Simulation summary

Sn2STe [P4/mmm] was studied in r2SCAN meta-GGA, where its volume equals 28.8 Å³/atom. SrMgSe2 [R-3m] ((0001) in-plane biaxial strain of -2.25%) was studied in DFT (PBEsol), where its static permittivity equals 13.3. Within MACE-MPA-0 (machine-learned potential), Ge2Sb2Se2Te3 [Cm] ((001) in-plane biaxial strain of -2.4%) is found to have an energy relative to the unstrained cell of 7.227 meV/atom and a mean in-plane stress, positive in tension of -1.653 GPa. Within r2SCAN meta-GGA, In2AlSb2As [P3m1] ((0001) in-plane biaxial strain of -1.2%) is found to have an energy relative to the unstrained cell of 3.136 meV/atom and a mean in-plane stress, positive in tension of -1.369 GPa. Within DFT (PBE), LaLuY2O6 [P3m1] is found to have a lattice constant a of 3.711 Å, a lattice constant c of 11.85 Å, a density of 6.905 g/cm³, a mean distance to the nearest neighbour of 2.302 Å, a shortest distance from Y to its first shell of neighbours of 2.219 Å and a longest distance from Y to its first shell of neighbours of 2.596 Å. Within GW (G₀W₀@PBEsol), AlB4N3As2 [Cm] (at 3 gigapascals) is found to have a calculated band gap of 0.60 eV. Within DFT-LDA, Cs2AgBiCl6 double perovskite is found to have a hole mass (harmonic mean over directions) of 0.334 m_e. full-Heusler NbFe2Al was studied in r2SCAN meta-GGA, where its bulk modulus equals 228 GPa. Within DFT (PBEsol), PbFe2TiO6 [R3] (remark: doubtful) is found to have a mean electron mass of 5.16 m_e. Within DFT-LDA, Pt2Ge [P63/mmc] (remark: doubtful: it relaxed to a cell whose proportions differ from the given one's by over 8%) is found to have a density of states within about 0.2 eV of the Fermi level of 0.690 states/eV per atom. Within PET-OMAD-S+D3(BJ) (machine-learned potential), wurtzite BeTe [P63mc] is found to have a volume of 21.3 Å³/atom. Within DFT (PBEsol), Fe7Pt8Ni [Cmmm] is found to have a net moment of 1.46 μB/atom. Y2BiAlO6 [Fm-3m] (at 20 gigapascals) was studied in PBE+U, where its density of states within about 0.2 eV of the Fermi level equals 0.172 states/eV per atom. Within PET-OMat-S (machine-learned potential), InGaAlP3 [P3m1] ((0001) in-plane biaxial strain of -1%) is found to have an energy relative to the unstrained cell of 2.210 meV/atom and a mean in-plane stress, positive in tension of -1.588 GPa. L10 PdZn [P4/mmm] (-1.6% uniaxial strain along [001]) was studied in DFT (PBEsol), where its volume equals 13.7 Å³/atom. In experiments on unstrained PdZn (P4/mmm), the volume is 14.06 Å³/atom (diffraction). Hf2Ni3Si4 [Cmce] ((001) in-plane biaxial strain of +2%) was studied in optB88-vdW, where its volume equals 14.0 Å³/atom. Ta5NbN6 [Cm] was studied in PET-OMAD-S (machine-learned potential), where its volume equals 11.3 Å³/atom. Within LDA+SOC, NaAu [Fd-3m] is found to have a density of states within about 0.2 eV of the Fermi level of 0.321 states/eV per atom. Ag2CuSn [P21/m] (+4.5% biaxial strain in the (100) plane) was studied in PET-OMAD-S (machine-learned potential), where its energy relative to the unstrained cell equals 17.16 meV/atom and its mean in-plane stress, positive in tension equals 3.566 GPa. Within SevenNet-l3i5 (machine-learned potential), Ag2TaSbO6 [R-3] is found to have an energy of formation of -1.45 eV/atom. ZrN [P63/mmc] was studied in DFT-LDA, where its shear modulus (Hill average) equals 167.2 GPa, its Young's modulus (Hill average) equals 417.9 GPa, its elastic constant C11 equals 524.2 GPa, its elastic constant C12 equals 155.3 GPa, its elastic constant C13 equals 144.8 GPa and its elastic constant C33 equals 564.6 GPa. Experiment gives ZrN (fcc, Fm-3m) a Young's modulus of 510 GPa. Experiment gives ZrN (rock salt, Fm-3m) a shear modulus of 153 GPa (average shear modulus). Within DFT (PBEsol), W3Ni2Al4 [C222] (at 7.5 gigapascals) is found to have a density of states within about 0.2 eV of the Fermi level of 0.709 states/eV per atom. BaCaZr2O6 [P4/mmm] was studied in SevenNet-l3i5 (machine-learned potential), where its energy of formation equals -3.14 eV/atom. Within GLLB-SC, a nanosheet of MoS2 (strained +1.2% along both in-plane axes) is found to have a calculated smallest direct gap of 2.009 eV. α-Ta5Si3 [I4/mcm] ((110) in-plane biaxial strain of -0.5%) was studied in DFT (PBEsol), where its density of states within about 0.4 eV of the Fermi level equals 0.363 states/eV per atom, its energy relative to the unstrained cell equals 1.161 meV/atom and its mean in-plane stress, positive in tension equals -2.241 GPa. Within DFT (PBE), a nanosheet of PtSSe (remark: doubtful) is found to have an ionization energy of 6.31 eV. Be8Er3Mn2Rh [Immm] was studied in DFT (PBE), where its lattice constant a equals 3.852 Å, its lattice constant b equals 8.325 Å and its lattice constant c equals 11.98 Å. cubic PbTiO3 [Pm-3m] was studied in PBE0, where its calculated smallest direct gap equals 3.513 eV. Within optB86b-vdW, Sc3Co2Ge3 [Cmcm] ((001) in-plane biaxial strain of -2%) is found to have a density of states within about 0.4 eV of the Fermi level of 0.657 states/eV per atom. Within HSE06 hybrid DFT, Ba2TiSnO6 [Pmm2] is found to have a calculated smallest direct gap of 4.189 eV. Hf3NbFe8 [P3m1] was studied in DFT (PBE), where its net moment equals 0.97 μB/atom. Within DFT (PBEsol), Ti4SiPd [P-6m2] (on the lattice of Ru4SiPd) is found to have a density of states within about 0.2 eV of the Fermi level of 0.799 states/eV per atom.